Task: estimate the r²SCAN+rVV10, averaged at 300 K result for Sr3GeO5 [I4cm].
Answer: mean hole mass 2.01 mₑ

Q: What does HSE give for tetraindium triselenide (In4Se3) [Pnnm]?
A: The calculated least direct gap is 0.61 eV.
As measured, In4Se3 (Pnnm) has a band gap of 0.65 eV.

Q: What does r²SCAN give for stannite HgCu2SiTe4?
A: The volume is 28.0 Å³ per atom.

Q: What does r²SCAN, quasi-harmonic to first order give for Zr5Hf3N8 [R-3m]?
A: The mean linear thermal expansion at 300 K by r2SCAN is 6.8 10⁻⁶/K, the mean linear thermal expansion from 300 to 1000 K by r2SCAN is 8.0 10⁻⁶/K, the mean Grüneisen parameter at 300 K by r2SCAN is 1.91 and the thermal pressure coefficient at 300 K by r2SCAN is 5.34 MPa/K.

Q: What does r²SCAN give for Zr2B3 [Cmcm]?
A: The bulk modulus is 208 GPa.

Task: estimate the r²SCAN+rVV10 result for MgRa2O3 [Immm].
Answer: net moment 0.00 μB per atom

Task: estimate the GGA-PBEsol result for NdSb [Fm-3m].
Answer: resistivity at 300 K 21.8 μΩ cm

Q: What does rev-vdW-DF2 give for BiHgAs [R3m]?
A: The net moment is 0.00 μB per atom.

Q: What does HSE give for CuGaSeS [Cc]?
A: The calculated band gap is 1.73 eV.
Measurements on CuGaSeS (I-42d) find an optical gap of 1.92 eV (temperature not clearly stated, probably 77 K, absorption).

Task: estimate the r²SCAN+U result for CaCuO2 [P4/mmm].
Answer: energy of formation -2.05 eV per atom

Task: estimate the full matrix elements in PBEsol, on HSE06's bands result for Zn3MgTe4 [I-42m].
Answer: electron mobility from full matrix elements 840 cm²/(V s)

Q: What does r²SCAN+rVV10 give for Ba2NiGa [Amm2]?
A: The calculated band gap is 0.00 eV.

Q: What does r²SCAN+rVV10 give for ZnHf2N [P63/mmc]?
A: The density is 11.78 g/cm³, the energy above competing phases is 104 meV/atom, the cohesive energy is 6.04 eV/atom and the states at Fermi level is 0.37 per eV per atom.

Task: estimate the r²SCAN result for GaTc2Zr3 [P-3m1].
Answer: density 8.29 g/cm³, energy above competing phases 23 meV/atom and states at Fermi level 0.41 per eV per atom

Task: estimate the r²SCAN result for the RhNbSb(011) surface [Pnma].
Answer: work function 4.50 eV

Task: estimate the an optimally tuned hybrid with spin-orbit coupling result for ScCuSe2 [C2/m].
Answer: calculated band gap 1.71 eV

Q: What does vdW-DF-cx give for Bi4Sb3Te [Pm]?
A: The net moment is 0.00 μB per atom.

Task: estimate the r²SCAN result for NdCs2P5O15 [Cc].
Answer: density 3.85 g/cm³ and energy above competing phases 15 meV/atom

Q: What does r²SCAN give for the Heusler AlHfNi2(331) surface [Fm-3m] (no spin)?
A: The work function is 4.34 eV.

Task: estimate the HSE06 with spin-orbit coupling result for Bi4Mg5Ba [P-3m1].
Answer: narrowing of HSE06's band gap by spin-orbit coupling 0.59 eV

Q: What does r²SCAN give for GaOF [Pmn21]?
A: The bulk modulus is 169 GPa.

Q: What does r²SCANh, of the electrons alone, at long wavelengths give for Hf2ON2 [P1]?
A: The birefringence is 0.044 and the refractive index is 2.475.

Q: What does r²SCAN, of the electrons alone, at long wavelengths give for NbO5As [Cc]?
A: The birefringence is 0.127 and the refractive index is 1.963.

Q: What does r²SCAN+rVV10 give for In3AsSe2S [Pmn21]?
A: The bulk modulus is 31 GPa.

Task: estimate the r²SCANh result for magnesium zirconate (MgZrO3) [R3c].
Answer: calculated least direct gap 6.26 eV, density 4.76 g/cm³ and energy above competing phases 50 meV/atom

Q: What does r²SCAN give for MgRb2Te2 [Ibam]?
A: The lattice thermal conductivity along a at 300 K by the Boltzmann equation in r2SCAN is 0.58 W/(m K), the lattice thermal conductivity along b at 300 K by the Boltzmann equation in r2SCAN is 0.49 W/(m K), the lattice thermal conductivity along c at 300 K by the Boltzmann equation in r2SCAN is 1.03 W/(m K), the free path beyond which half of the heat is carried at 300 K by the Boltzmann equation in r2SCAN is 11.7 nm, the mean lattice thermal conductivity with one isotope of each element at 300 K by the Boltzmann equation in r2SCAN is 0.71 W/(m K) and the share of the heat-carrying phonons' scattering that is by four-phonon collisions at 300 K by the Boltzmann equation in r2SCAN is 15.0 %.

Q: What does r²SCAN give for MoTa3 [Immm]?
A: The volume is 17.3 Å³ per atom.

Q: What does r²SCAN give for ZnMg2Te2S [Cmc21]?
A: The lattice thermal conductivity along a at 300 K by the Boltzmann equation in r2SCAN is 6.38 W/(m K), the lattice thermal conductivity along b at 300 K by the Boltzmann equation in r2SCAN is 7.02 W/(m K), the lattice thermal conductivity along c at 300 K by the Boltzmann equation in r2SCAN is 7.23 W/(m K), the free path beyond which half of the heat is carried at 300 K by the Boltzmann equation in r2SCAN is 153.8 nm, the mean lattice thermal conductivity with one isotope of each element at 300 K by the Boltzmann equation in r2SCAN is 7.11 W/(m K) and the share of the heat-carrying phonons' scattering that is by four-phonon collisions at 300 K by the Boltzmann equation in r2SCAN is 14.2 %.

Q: What does r²SCAN give for La4SiO2 [Cmcm]?
A: The energy of formation is -1.96 eV per atom.

Task: estimate the AMSET without the carriers' screening of phonons (r²SCAN's bands fitted to HSE06's, with spin-orbit coupling) result for SnZrO3 [R-3].
Answer: share of polar phonons in the pure crystal's scattering of holes at 600 K 98 %, ratio of the best axis's peak power factor with holes at 600 K by AMSET to the worst axis's at that doping 1.6, peak power factor with holes at 600 K by AMSET along the best axis 2.3 μW/(cm K²), conductivity with 10¹⁹ holes per cm³ at 600 K by AMSET 18 S/cm and mobility with 10¹⁹ holes per cm³ at 600 K by AMSET 11 cm²/(V s)

Q: What does Boltzmann equation in r²SCAN give for CaYO4B [Pnma]?
A: The share of the lattice thermal conductivity that is tunnelling between modes at 300 K by the Boltzmann equation in r2SCAN is 8.01 %, the ratio of the best direction's lattice thermal conductivity to the worst's at 300 K by the Boltzmann equation in r2SCAN is 1.92, the lattice thermal conductivity in its worst direction at 300 K by the Boltzmann equation in r2SCAN is 3.86 W/(m K), the mean width of the phonons, as a share of their frequency, at 300 K by the Boltzmann equation in r2SCAN is 1.59 % and the mean lattice thermal conductivity in r2SCAN at 300 K is 5.17 W/(m K).

Task: estimate the r²SCAN result for thallium hexachlorostannate (Tl2SnCl6) [Fm-3m].
Answer: volume 28.0 Å³ per atom
As measured, it has a volume of 27.53 Å³/atom (diffraction).